Calculated properties

DFT (PBE) gives AlGaO$_{3}$(11$\bar{2}$0) (space group R3c) (4.9 Å thick film) an IP of 6.79 eV.
RPBE gives a neutral germanium monovacancy (V$_{Ge}$) (next to 4 Ge) in SnGe$_{7}$ (space group P$\bar{4}$3m) (32-atom host supercell) a DOS within ~0.4 eV of E$_{F}$ of 0.244 states/eV per atom.
DFT (PBEsol) gives a (001)-oriented film of AuSr$_{2}$C (≈10 Å thick, Au → Hg substitution at the outermost Au sites) an electron work function of 2.89 eV.
DFT (PBE) predicts that the (110) surface of MgLuLi2 (space group Fm-3m) (12.5 Å film) has a surface energy σ of 0.73 J/m².
In experiments on bulk MgSb2O6 (P42/mnm), the band gap is 4.05 eV (powder, UV-vis diffuse reflectance). PBE0@PBE gives the (100) surface of MgSb2O6 (space group P42/mnm) (4.7 Å film) a computed band-gap energy of 4.22 eV.
PBE+D3(BJ) gives antifluorite SnMg$_{2}$(110) (7.1 Å thick film) a DOS within ~0.2 eV of E$_{F}$ of 0.253 states/eV per atom.
DFT (PBE) predicts that a neutral zirconium antisite on the titanium site (Zr$_{Ti}$) in TiZrHfN$_{3}$ (space group P3m1) (pure-element reservoirs, 24-atom supercell) (remark: doubtful: it includes the strain energy of another functional's geometry) has a ΔE$_{f}$ of 0.37 eV.
DFT (PBE) predicts that a free-standing 2D crystal of BiSbSe$_{3}$ (space group R3m) (2L) (remark: doubtful) has an IP of 5.34 eV.
DFT (PBEsol) predicts that a platinum-for-ruthenium substitution (Pt$_{Ru}$) in Sn$_{4}$RuMg (space group I4/mcm) (substitution level 1/4) (remark: doubtful) has a DOS within ~0.4 eV of E$_{F}$ of 0.355 states/eV per atom.
optB88-vdW predicts that a free-standing 2D crystal of α-SnO (2L) has a cleavage energy E$_{cl}$ of 0.48 J/m².
DFT (r2SCAN) predicts that RuScP (space group P$\bar{6}$2m) has a DOS within ~0.4 eV of E$_{F}$ of 0.310 states/eV per atom.
SevenNet-0 (machine-learned potential) predicts that In$_{2}$VMn$_{3}$B$_{4}$ (space group Cm) has an enthalpy of formation of -0.33 eV/atom.
DFT (LDA) predicts that a sheet of CuFeI4 (space group P2/m) (2 layers) has a net magnetization of 0.76 Bohr magnetons per atom.
HSEsol predicts that the (0001) face of geikielite (TiMgO$_{3}$) (13.9 Å thick film) has a CBM depth below vacuum of 1.56 eV.
In the lab, bulk Ga2O3 (β, C2/m) shows a smallest direct gap of 4.9 eV (ARPES). optB86b-vdW predicts that beta-Ga$_{2}$O$_{3}$(100) (space group C2/m) (17.9 Å thick film) has a computed E$_{g}$^dir of 2.309 eV.
As measured, PdFe (disordered fcc, Fm-3m) has a saturation moment per atom of 1.5 μB (298 K, atomically disordered). DFT (PBE) gives L10 PdFe a net magnetization of 1.64 Bohr magnetons per atom.
DFT (PBE) predicts that GdKOSe(11$\bar{2}$0) (space group R3m) (3.8 Å thick film) has a maximum local spin moment of 6.776 Bohr magnetons.
r²SCAN+rVV10 predicts that ZrHfH$_{4}$(010) (space group C2/m) (3.5 Å thick film) has an electron work function of 2.75 eV.
DFT (PBEsol) predicts that TiZrSr$_{2}$O$_{6}$ (space group Fm$\bar{3}$m) has a computed band-gap energy of 2.41 eV.
DFT (PBEsol) gives a sheet of PdPtBr2Cl2 an enthalpy of formation of -0.43 eV/atom.
Experiment gives ThSiO4 (I41/amd) a = 7.148, c = 6.309 Å (diffraction) and a density of 6.7 g/cm³ (thorite). DFT (r2SCAN) gives zircon-type ThSiO$_{4}$ an a of 7.151 Å, a lattice parameter c of 6.328 Å, a density of 6.653 g/cc, an average nearest-neighbor distance of 1.760 Å and an average bond length from Si to its 4 closest atoms of 1.637 Å.
PBE+D3(BJ) predicts that VHfSe$_{4}$ (space group P2/m) has an a of 5.927 Å, a unit-cell parameter b of 3.535 Å, a lattice parameter c of 6.145 Å, a density of 7.033 g/cc, an average nearest-neighbor distance of 2.552 Å and a cell angle beta (conventional cell) of 90.11 °.
r²SCAN+D3(BJ) gives a free-standing 2D crystal of CdI2-type MgI$_{2}$ (space group P$\bar{3}$m1) (1 monolayer) an IP of 6.73 eV.
Experiment gives Ni (fcc, Fm-3m) a vacancy formation energy of 1.58 eV. PET-OMat-S (machine-learned potential) gives a neutral lattice vacancy (V$_{Ni}$) in Ni (space group Fm$\bar{3}$m) (pure-element reservoirs, 27-atom supercell) a ΔE$_{f}$ of 1.57 eV.
vdW-DF-cx predicts that MoVC$_{2}$(10$\bar{1}$0) (space group R$\bar{3}$m) (4.3 Å thick film) (remark: doubtful: it includes the strain energy of another functional's geometry) has a surface energy σ of 3.56 J/m².
DFT (PBEsol) predicts that Ga substituting for Si (site 1 of 2) in ScSi2NbO8 (space group I-4m2) (1 in 6) (remark: doubtful) has a total spin moment per cell of 0.358 Bohr magnetons and a maximum local spin moment of 0.021 Bohr magnetons.
SevenNet-0+D3(BJ) (machine-learned potential) gives KRb3Na4Te4 (space group P-43m) (remark: doubtful: the cell and its end members may not have kept one structure) a RbNaTe–KNaTe mixing energy (F$\bar{4}$3m endmembers as reference) of 0.476 meV/atom.
DFT (PBE) predicts that Cr$_{2}$CO(11$\bar{2}$0) (space group P$\bar{6}$m2) (6.8 Å thick film) (remark: doubtful) has an average nearest-neighbor distance of 1.959 Å, a geometric slab thickness excluding atomic radii of 5.426 Å and a minimum interatomic distance of 1.916 Å.
PET-OMat-S (machine-learned potential) gives neutral interstitial lithium (Li$_{i}$) in AlSb (space group F$\bar{4}$3m) (supercell of 32 atoms, under antimony-rich conditions) a ΔE$_{f}$ of -0.29 eV.
PW91 predicts that rock-salt SrS(001) (space group Fm$\bar{3}$m) (17.9 Å thick film) has a CBM depth below vacuum of 2.17 eV.
DFT (PBEsol) gives AlGa3N4 (space group P3m1) an a of 3.164 Å, a lattice parameter c of 10.28 Å, a density of 5.444 g/cc, an average nearest-neighbor distance of 1.924 Å and an average bond length from Al to its 4 closest atoms of 1.910 Å.
MACE-MPA-0 (machine-learned potential) gives MgZnSe2 (space group P63mc) an enthalpy of formation of -0.98 eV/atom.